Computed values

Crystal; Space group; Case; Method; Remark; Result; experiment
In3GaSe3S; -; freestanding sheet, biaxial in-plane strain ε = -0.75%; PBEsol; -; "average nearest-neighbor distance ⟨dNN⟩ 2.513 angstrom; distance between the outermost atomic planes 5.268 angstrom; d_min(Se–first shell) 2.488 angstrom; distance from selenium to the furthest atom in its first coordination sphere 2.663 angstrom"; -
InGaAl2N4; P-6m2; at 8 GPa; LDA; -; me* 0.20 mₑ; -
Pb4SnS2Te3; #12; -; LDA; -; cell volume per atom 29.4 Å³/atom; -
MnRuPtPd; Pmmm; -; LDA; not the ground state; "density of electronic states g(E) within roughly 0.2 eV on either side of the Fermi level 1.029 states/eV per atom; ⟨vF⟩ 3.520 10⁵ m/s; spin polarization ratio near the Fermi energy 37.87 %; largest local magnetic moment (spin contribution) 2.784 μ_B"; -
tetragonal LaOCl; -; (100) in-plane biaxial strain of +4.5%; PBE; -; total (electronic + ionic) dielectric constant 23.1; LaOCl (P4/nmm): static permittivity = 10.8 (nanostructure, along c)
h-BN; -; -; LDA; doubtful; mh* (harmonic average over directions) 1.084 mₑ; -
RhCo; #156; (0001) in-plane biaxial strain of -1.2%; PBE; -; "density of electronic states g(E) within roughly 0.2 eV on either side of the Fermi level 1.216 states/eV per atom; ⟨vF⟩ 3.107 10⁵ m/s; spin polarization ratio near the Fermi energy -8.84 %; largest local magnetic moment (spin contribution) 1.681 μ_B"; -
SnSiS2Se2; #5; +4.5% biaxial (001) strain at constant perpendicular cell length; HSE06@PBE; -; calculated bandgap energy 2.68 eV; -
ZrPdNi2Si4; #6; -; PET-OMat-S (machine-learned potential); without LO-TO splitting; highest Γ-point phonon frequency 439 1/cm; -
ilmenite-type MnSnO3; #148; -; PBEsol; -; largest local magnetic moment (spin contribution) 4.318 μ_B; -
KScZr2O6; P4/mmm; -; MACE-MPA-0+D3(BJ) (machine-learned potential); without LO-TO splitting; highest Γ-point phonon frequency 842 1/cm; -
HInO2; #205; -; HSE06@PBE; -; calculated direct band gap 3.275 eV; HInO2 (Pmn21): optical gap = 3.7 eV (at an unstated temperature, by diffuse reflectance, on a powder)